YN in P63/mmc, +4.5% shear strain between [1-100] and [11-20] | DD-r²SCANH | calculated smallest direct gap: 2.230 eV [experimental value: unstrained YN (Fm-3m): smallest direct gap 1.45 eV (powder, optical absorption edge)]
SnTi2Sr3O9 in P-3m1, -2.4% axial strain in the [11-20] direction | DD-RSH-CAM | calculated smallest direct gap: 5.699 eV
AlGaSc2N4 in P4/mmm, (001) plane strained biaxially by -2.4% | LAK | calculated smallest direct gap: 1.399 eV
InGa4Sb5 in Imm2 | r²SCANh | calculated smallest direct gap: 0.616 eV
Nb2Li2Se3Te in P3m1 | r²SCAN0+SOC | calculated smallest direct gap: 1.692 eV
ZrSi2C3 in Imm2 | GGA-PBEsol | calculated smallest direct gap: 0.291 eV
AlGaCdSe3Te in P1, using the CdInAlSe3Te cell parameters | evGW0@r²SCAN | calculated smallest direct gap: 2.794 eV
SrS2 (strontium disulfide) in Immm | GGA-PBEsol | calculated smallest direct gap: 1.431 eV